- Hg2SSe in P6_3mc, hexagonal: PBEsol volume 27.2 Å³ per atom
- ZrNb3N4 in Pm-3m, cubic: PBE density 7.959 g/cm³, mean distance to the nearest neighbour 2.231 Å, lattice constant a 4.463 Å, mean distance from the Zr site to its 6 nearest neighbours 2.231 Å
- CsNaNb2O6 in P4/mmm: PBEsol bulk modulus 186 GPa
- NbTaTi2Se8 in C2/m, monoclinic: LDA computed band gap 0.00 eV
- Au5K in P6/mmm, hexagonal: PET-OMat-S (machine-learned potential) formation energy -0.25 eV per atom
- Mo2Se3Te in P3m1, trigonal, (0001) in-plane biaxial strain of +1.2%: PBE+D3(BJ) (remark: doubtful: the gap is so narrow that the bands may be inverted) mean electron effective mass 0.72 electron masses
- CdCuV2O7 in C2: LDA density 4.885 g/cm³, β of the conventional cell 100.2 °
- SiGe in Iba2, orthorhombic: MACE-MPA-0 (machine-learned potential) volume 19.8 Å³ per atom
- ZrHfBr4Cl4 in P2, monoclinic: PBE+D3(BJ) (remark: doubtful) mean electron effective mass 4.52 electron masses
- TiLa2CaO6 in P2_1/c, monoclinic: PBEsol lattice constant a 5.637 Å, lattice constant b 5.853 Å, lattice constant c 9.840 Å, density 5.746 g/cm³, mean distance to the nearest neighbour 2.079 Å, β of the conventional cell 124.7 °
- Fe2OTe in R-3m, rhombohedral: PBEsol (remark: not the ground state) net magnetic moment 1.53 μB per atom
- beta-AlGaO3: PBEsol hole mass (harmonic mean over directions) 3.617 m_e
- NiCoSi4 in R-3m, rhombohedral: GFN1-xTB (tight binding) volume 14.2 Å³ per atom
- ZnCdMg4O6 in P-3m1, trigonal: HSE06@PBE computed smallest direct gap 3.944 eV
- Sn2OH2 in C2/m, monoclinic: r²SCAN (remark: doubtful) mean electron effective mass 0.74 electron masses
- BN, sheet, +1.5% biaxial strain in its plane: non-SCC DFTB+LJ (tight binding) (remark: without LO-TO splitting) highest zone-center phonon frequency 1288 cm⁻¹
- zirconium(IV) oxide in Pca2_1, orthorhombic, +1.6% strain along [001], no Poisson relaxation: PBE lowest optical phonon at the zone centre (negative if imaginary) 113.9 cm⁻¹, mean electronic relative permittivity 5.456, long-wavelength refractive index (mean over directions) 2.336 [lab value: unstrained ZrO2 (phase not stated): refractive index 2.1 (at 633 nm); unstrained ZrO2 (tetragonal, P42/nmc): electronic permittivity 4.9 (average over directions)]
- Zn4MgO5 in R-3m, rhombohedral, +3.38% shear deformation between [0001] and [11-20]: PBE (remark: doubtful) computed smallest direct gap 1.156 eV [lab value: Zn0.8Mg0.2O (alloy, Fm-3m): smallest direct gap 4.73 eV (film, abstract says band gap)]
- W2As3 in C2/m, monoclinic, uniaxial [100] strain of +0.8%: PBE volume 17.8 Å³ per atom
- Li5PS4Cl2 in Amm2, orthorhombic, uniaxial [010] strain of -0.75%: rev-vdW-DF2 mean electron effective mass 1.27 electron masses
- MnFe3 in P4/mmm, -2% biaxial strain in the (110) plane: LDA density of states within about 0.2 eV of the Fermi level 1.284 states/eV per atom, mean Fermi velocity 2.371 10⁵ m/s, spin polarisation near the Fermi level 45.81 %, largest spin moment on one atom 2.067 μB
- zinc-blende indium monobismuthide: LDA formation energy 0.04 eV per atom
- Ti2SnSrO6 in Amm2, orthorhombic: WC computed smallest direct gap 2.008 eV
- LaLiSb2O7 in I-4m2, tetragonal, (001) in-plane biaxial strain of -1.5%: PET-OMat-S+D3(BJ) (machine-learned potential) energy relative to the unstrained cell 3.039 meV/atom, mean in-plane stress, positive in tension -2.328 GPa